r2SCAN gives Au3 Ca2 Ga4 Ni1 (space group P-4m2) ((100) plane strained biaxially by +1.2%) a cell length c of 10.97 Å, a ρ_calc of 8.609 g/cm^3, a mean NN distance of 2.678 Å, a shortest Ga–neighbor distance in the first coordination shell of 2.485 Å, a longest center-to-vertex distance in the Ga coordination polyhedron of 2.643 Å and an out-of-plane strain ε⊥ for the (100) orientation of -1.329 %.
r2SCAN gives Mo1 Zn1 (space group I4/mmm) ((100) plane strained biaxially by +2%) a cell length c of 12.16 Å, a ρ_calc of 8.806 g/cm^3, a mean NN distance of 2.644 Å, a shortest Zn–neighbor distance in the first coordination shell of 2.645 Å, a longest center-to-vertex distance in the Zn coordination polyhedron of 3.166 Å and an out-of-plane strain ε⊥ for the (100) orientation of -1.464 %.
r2SCAN predicts that Ba1 Bi1 S1 Se1 (space group R3m) (remark: doubtful) has a cell length c of 18.82 Å.
HSE06 gives C4 Ca1 O4 (space group I41/amd) (-0.8% axial strain in the [100] direction) a cell length c of 10.26 Å, a ρ_calc of 2.062 g/cm^3, a mean NN distance of 1.363 Å, a shortest C–neighbor distance in the first coordination shell of 1.203 Å, a longest center-to-vertex distance in the C coordination polyhedron of 1.254 Å and a mean strain normal to the load axis of 0.122 %. In the lab, unstrained C4 Ca1 O4 (SrADC type, tetragonal, I41/amd) shows a = 6.878, c = 10.201 Å (300 K, X-ray diffraction).